formula; space group; system; method; remark; result; expt.
Ca2As3PN8; P1, #1; -; DFT-r2SCAN; -; electron effective mass 0.46 m_e; -
Ba2CaTe3; P-3m1, #164; -; SevenNet-l3i5 (machine-learned potential); -; formation energy -1.76 eV/atom; -
Hf2MoAu; P4/mmm; -; vdW-DF3-opt2; -; formation energy -0.39 eV/atom; -
Ge4Sn3C; Pm; -; MACE-MPA-0 (machine-learned potential); -; formation energy 0.28 eV/atom; -
Pd2AuCu; P4/mmm, #123; -; DFT-PBEsol; -; bulk modulus 187 GPa; -
AuCu4Sb; F-43m, #216; -; DFT-r2SCAN; without LO-TO splitting; highest zone-center phonon 301 cm-1; -
NaRhS2; P-3m1, #164; -; r²SCAN+D3(BJ)-ATM; -; "lowest optical phonon at the zone centre (negative if imaginary) 137.7 cm⁻¹; mean electronic relative permittivity 9.615; long-wavelength refractive index (mean over directions) 3.101"; -
HfO2 (hafnium(IV) oxide); P4_2/nmc, #137; under biaxial strain of +2.4% in the (100) plane; DFT-HSE06; -; volume 11.2 Å³/atom; unstrained HfO2 (P21/c): volume = 11.53 Å³/atom (diffraction)